DFT results

| crystal | symmetry | system | functional | mean atomic volume [Å³ per atom] | measured |
|---|---|---|---|---|---|
| GeO2 | P6322 | - | WC | 17.3 | GeO2 (P42/mnm): volume = 9.21 Å³/atom (diffraction) |
| Ba<sub>5</sub>As<sub>2</sub>OSe | P4/mmm | - | DFT-r2SCAN | 34.7 | - |
| 2H-copper aluminum dioxide | - | - | DFT-HSE06 | 10.0 | volume = 9.99 Å³/atom (diffraction) |
| C3Si7 | Cm | - | PET-OMat-S (machine-learned potential) | 13.7 | - |
| barium indium oxide (BaIn<sub>2</sub>O<sub>4</sub>) | P2<sub>1</sub>/m | - | SevenNet-0 (machine-learned potential) | 16.4 | BaIn2O4 (P21/c): volume = 14.68 Å³/atom (diffraction) |
| chromium palladium telluride (CrPd<sub>5</sub>Te) | P4/mmm | under 4 GPa pressure | MACE-MPA-0 (machine-learned potential) | 16.6 | - |
| NbRhAuZn | I-4m2 | - | BEEF-vdW | 16.1 | - |
| tetraiodomethane | Cmc2<sub>1</sub> | - | rev-vdW-DF2 | 38.7 | - |
| Ge3Si4C3 | R3m | - | DFT-r2SCAN | 14.6 | - |
| SiN2O7 | P63/m | - | DFT-r2SCAN | 9.7 | - |
| C<sub>2</sub>HgN<sub>2</sub>Se<sub>2</sub> | P2<sub>1</sub>/c | ε_[010] = -2%, uniaxial | r²SCAN+D3(BJ) | 21.1 | - |
| intermetallic CoAuCuSn<sub>3</sub> | P-3m1 | - | DFT-PBEsol | 18.8 | - |